magnesium metagermanate (MgGeO3) (C2/m) by TASK → calculated band gap 4.6 eV; vs lab value: MgGeO3 (Pbca): optical gap 5.68 eV (polycrystal, 295 K, diffuse reflectance)
GaAl2P3 (P3m1) by AM05 → calculated band gap 1.5 eV
(0001) Co3Ir surface (P63/mmc), 8.2 Å film by PBE → calculated band gap 0.0 eV
ZrO2 (Pca21), (100) surface, 8.0 Å film by HSE06@PBE (remark: doubtful: the cells may differ in a second way, such as a distortion that only some of them made, so their differences needn't come from the stated change) → calculated band gap 5.6 eV; vs lab value: bulk ZrO2 (phase not stated): band gap 5.8 eV
β-indium monoselenide, sheet, 2 layers by LDA → calculated band gap 1.1 eV; vs lab value: InSe (P63/mmc): band gap 1.34 eV (as the energy of the lowest free exciton, at 17 K, by optical absorption, on a single crystal)
BaSrZrTiO6 (F-43m) by HSE06 → calculated band gap 3.8 eV
Ga3AlP4 (I-42m) by HSE06@PBE → calculated band gap 2.3 eV
Li3Cd (Fm-3m) by PBE → calculated band gap 0.0 eV
In3GaS6 (R3) by LDA → calculated band gap 0.3 eV
(0001) hcp cobalt surface, 12.1 Å film by PBE → calculated band gap 0.0 eV; vs lab value: bulk Co (P63/mmc): band gap 0 eV (a metal, no gap)
Al2InGa3N6 (C2/m) by r2SCAN+D3(BJ) → calculated band gap 2.0 eV
BaCaMg2Zn2 (Amm2) by SCAN → calculated band gap 0.0 eV
Hf2Zr2S4TeSe3 (P1) by rSCAN → calculated band gap 1.5 eV
(11-20) Cd2HgSeTe2 surface (P3m1), 4.5 Å film by HSE06 → calculated band gap 2.5 eV
YScInN3 (Pmmm) by LDA → calculated band gap 0.7 eV
(001) B20 cobalt monogermanide surface, 9.3 Å film by PBE → calculated band gap 0.0 eV; vs lab value: bulk CoGe (P213): band gap 0 eV (metallic, no gap)
ZrGeTe4 (Cmc21) by HSE06@PBE → calculated band gap 0.9 eV; vs lab value: band gap 0.5 eV (photoresponse onset)
(110) Li3Au surface (Fm-3m), 13.2 Å film by PBE → calculated band gap 0.0 eV
indium (In) (P63/mmc), (10-10) slab, 11.6 Å film by revPBE+D3(BJ) → calculated band gap 0.0 eV; vs lab value: bulk In (I4/mmm): band gap 0 eV (a metal, no gap)
cadmium metasilicate (CdSiO3) (C2/m), (100) slab, 20.2 Å film by LDA → calculated band gap 1.9 eV; vs lab value: bulk CdSiO3 (P21/c): band gap 5.1 eV (powder, 10 K, synchrotron UV-VUV luminescence excitation edge)
NaInS2 (R-3m), (11-20) surface, 5.7 Å film by PBE → calculated band gap 1.4 eV; vs lab value: bulk NaInS2 (R-3m): band gap 2.3 eV
(100) CdBe4Se5 surface (I-4m2), 7.4 Å film by HSE06 → calculated band gap 2.5 eV
Li4SeS3 (P3m1) by LDA → calculated band gap 0.5 eV
InGa2As3 (Imm2), (010) surface, 12.5 Å film by PBE → calculated band gap 0.7 eV
Li4HfZrO6 (C2) by HSE06@PBE → calculated band gap 6.0 eV
SrMgSnZrO6 (I-4) by HSE03 → calculated band gap 4.7 eV
potassium bismuth sulfide (KBiS2) (P4/mmm), (110) slab, 8.9 Å film by HSE03 (remark: doubtful: the step to a band edge, which was taken from another method's bands, may not hold here) → calculated band gap 0.0 eV; vs lab value: KBiS2 (R-3m): optical gap 1.55 eV (at room temperature, by diffuse reflectance, on a powder)
Al4PAs3 (Amm2) by LDA → calculated band gap 1.3 eV
(010) ScGaAlN3 surface (Imm2), 8.8 Å film by HSEsol → calculated band gap 3.2 eV
aluminum nitride (AlN) by PBEsol+D3(BJ) → calculated band gap 4.1 eV; vs lab value: band gap 6.3 eV (wurtzite, 298 K)
lutetium oxyfluoride (LuOF) (R-3m) by HSE06@PBE → calculated band gap 7.0 eV
Ga5PAs2Sb2 (R3m), (11-20) surface, 8.2 Å film by HSE03 → calculated band gap 1.3 eV